## Ba2NiWO6 (space group Fm-3m)
B3LYP results
a-axis lattice constant: 8.162 Å
measured: a = 8.06 Å (powder, diffraction)

## CsCl-type ScRh
AM05 results
a-axis lattice constant: 3.184 Å
measured: a = 3.206 Å (CsCl type)

## tetragonal Na3PS4 (space group P-421c)
SCAN results
a-axis lattice constant: 6.884 Å
lattice parameter c: 7.068 Å
measured: a = 6.952, c = 7.076 Å (tetragonal)

## rock-salt YbS (space group Fm-3m)
PBE0 results
a-axis lattice constant: 5.708 Å
measured: a = 5.68 Å

## alpha-Sm
BEEF-vdW results
a-axis lattice constant: 3.661 Å
lattice parameter c: 26.408 Å
measured: a = 3.622 Å (9-layer polytype, powder, Debye-Scherrer XRD)

## zinc blende BAs
DFT (PBEsol) results
a-axis lattice constant: 4.768 Å
measured: a = 4.777 Å (cubic, 298 K)

## ScAu2 (space group I4/mmm)
BLYP results
a-axis lattice constant: 3.651 Å
lattice parameter c: 8.930 Å
measured: a = 3.508, c = 8.725 Å (MoSi2 type)

## Bi2Fe4O9 (space group Pbam)
RPBE results
a-axis lattice constant: 8.198 Å
b lattice parameter: 8.703 Å
lattice parameter c: 6.136 Å
measured: a = 7.905, b = 8.428, c = 6.005 Å (diffraction, on the paper's own axes)